compound  symmetry  system  functional  remark  result  observed
SiSn  Imm2, orthorhombic  -  PET-OMAD-S (machine-learned potential)  -  volume 26.7 Å³/atom  -
ZrTi3N4Cl4  Cmm2  -  vdW-DF-cx  -  mean electron effective mass 0.41 m_e  -
cubic perovskite BaZrO3  -  at a pressure of 9 GPa  PBE  -  volume 14.4 Å³/atom  BaZrO3 (Pm-3m) at ambient pressure: volume = 14.73 Å³/atom (diffraction)
SiGe  Pmma, orthorhombic  (100) biaxial strain, ε = -2%  GFN1-xTB (tight binding)  without LO-TO splitting  highest zone-center phonon frequency 445 cm-1  Si0.5Ge0.5 (diamond-type random alloy, Fd-3m): highest zone-centre phonon = 490 cm⁻¹ (film, 300 K, Raman scattering)
naquite (FeSi)  -  uniaxial strain ε = -1% along [001]  PBE  -  lowest optical phonon at the zone centre (negative if imaginary) 208.1 cm⁻¹  -
TaNbRu2Co2  Imm2, orthorhombic  uniaxial strain ε = -1.5% along [010]  PBEsol  -  volume 13.6 Å³/atom  -
Pb3HgTaP4  P-43m, cubic  at a pressure of 8 GPa  WC  -  volume 25.0 Å³/atom  -
monoclinic CoGe  -  sheared by +3% between the [010] and [100] axes  vdW-DF-cx  -  density of states within about 0.2 eV of the Fermi level 0.587 states/eV per atom  -
Ru4Mn3  R3, rhombohedral  at a pressure of 10 GPa  r2SCAN  doubtful  calculated band gap 0.00 eV  -
In2GaP2As  Imm2, orthorhombic  -  PBEsol  -  formation energy -0.25 eV/atom  -
Sn3GeO8  Immm, orthorhombic  uniaxial strain ε = -1.5% along [010]  rigid-ion Morse (force field)  -  volume 11.2 Å³/atom  -
GeSi2O6  C222  +0.5% uniaxial strain along [100]  PBEsol  -  energy relative to the unstrained cell 0.113 meV/atom; uniaxial stress, positive in tension 0.592 GPa  -
ZrMoN2  P-6m2, hexagonal  -  PBE  -  volume 12.9 Å³/atom  -
BiSb3SeTe5  Cm  -1% biaxial strain in the (001) plane  PET-MAD-S 1.6+D3(BJ) (machine-learned potential)  -  volume 32.1 Å³/atom  -
Sc2SeTe2  R3m, rhombohedral  -  PBE+D3(BJ)  -  hole mass (harmonic mean over directions) 0.251 m_e; shear modulus (Hill average) 21.56 GPa; Young's modulus (Hill average) 53.79 GPa; elastic constant C11 83.98 GPa; elastic constant C12 21.44 GPa  -
Si2CGe  R3m, rhombohedral  (0001) biaxial strain, ε = +0.5%  LDA  -  calculated band gap 0.00 eV  -
Ga3As2Sb  P2/m, monoclinic  -  LDA  -  density of states within about 0.4 eV of the Fermi level 0.508 states/eV per atom  -
rutile GeO2  P42/mnm  at 4.5 GPa  rigid-ion Morse (force field)  -  volume 9.3 Å³/atom  GeO2 (P42/mnm) at ambient pressure: volume = 9.20 Å³/atom (diffraction)
orthorhombic SrSnO3  Pnma, orthorhombic  -  MACE-MPA-0 (machine-learned potential)  -  volume 13.7 Å³/atom  volume = 13.13 Å³/atom (diffraction)
rutile HfO2  P42/mnm  +2% biaxial strain in the (001) plane, other dimensions held  PBE  -  static dielectric constant 35.8  unstrained HfO2 (phase not stated): static permittivity = 25 (298 K)
Fe4Co3Mn  P4/mmm  -  PBEsol  -  density of states within about 0.2 eV of the Fermi level 0.914 states/eV per atom; spin polarisation near the Fermi level -7.47 %; largest spin moment on one atom 2.718 μB  -
LaNiO3  R-3c  -  WC  -  density of states within about 0.2 eV of the Fermi level 0.365 states/eV per atom  -
WMoO6  P4mm, tetragonal  -  r2SCAN  doubtful  mean electron effective mass 0.24 m_e  -
Ge3Si  P3m1, trigonal  sheared by +3.6% between the [1-100] and [0001] axes  PBE  doubtful: the gap is so narrow that the bands may be crossed or inverted  calculated smallest direct gap 0.076 eV  -